DFT results

When BeGeAsP (space group Cc) is calculated with HISS, the theoretical band gap by HISS is 1.66 eV and the theoretical excess of the least direct gap over the band gap by HISS is 0.34 eV.
When CaMg<sub>2</sub>As<sub>2</sub> (space group P-3m1, trigonal) is calculated with HISS, the theoretical band gap by HISS is 2.21 eV and the theoretical excess of the least direct gap over the band gap by HISS is 0.63 eV.
When AgMgGaTe3 (space group Cm) is calculated with HISS, the theoretical band gap by HISS is 1.31 eV and the theoretical excess of the least direct gap over the band gap by HISS is 0.02 eV.
We ran HISS on K<sub>2</sub>GeAs<sub>2</sub> (space group Ibam, orthorhombic) and found that its theoretical band gap by HISS is 1.81 eV and its theoretical excess of the least direct gap over the band gap by HISS is 0.11 eV.
We ran HISS on ilmenite magnesium metastannate and found that its theoretical band gap by HISS is 5.55 eV and its theoretical excess of the least direct gap over the band gap by HISS is 0.24 eV. Measurements on MgSnO3 (phase not stated) find an optical gap of 3.38 eV (film, direct allowed, spray-deposited from 1:1 Mg:Sn solution, annealed at 500 C, Tauc plot).
When MgSn<sub>2</sub>O<sub>3</sub> (space group Cmcm, orthorhombic) is calculated with HISS, the theoretical band gap by HISS is 1.50 eV and the theoretical excess of the least direct gap over the band gap by HISS is 0.39 eV.
When ilmenite-type zinc tin trioxide is calculated with HISS, the theoretical band gap by HISS is 4.42 eV and the theoretical excess of the least direct gap over the band gap by HISS is 0.06 eV. Experimentally, it has a band gap of 3.7 eV (powder, optical absorption).
We ran HISS on CuZn<sub>2</sub>AlTe<sub>4</sub> (space group I-4, tetragonal) and found that its theoretical band gap by HISS is 2.42 eV and its theoretical excess of the least direct gap over the band gap by HISS is 0.00 eV.
We ran HISS on MgGaO(BO3) (space group Pnma) and found that its theoretical band gap by HISS is 6.46 eV and its theoretical excess of the least direct gap over the band gap by HISS is 0.02 eV.
We ran HISS on InGa<sub>2</sub>N<sub>3</sub> (space group Cmc2<sub>1</sub>, orthorhombic) and found that its theoretical band gap by HISS is 2.92 eV and its theoretical excess of the least direct gap over the band gap by HISS is 0.00 eV.
When CuGa<sub>5</sub>Se<sub>8</sub> (space group P-42m, tetragonal) is calculated with HISS, the theoretical band gap by HISS is 1.88 eV and the theoretical excess of the least direct gap over the band gap by HISS is 0.09 eV.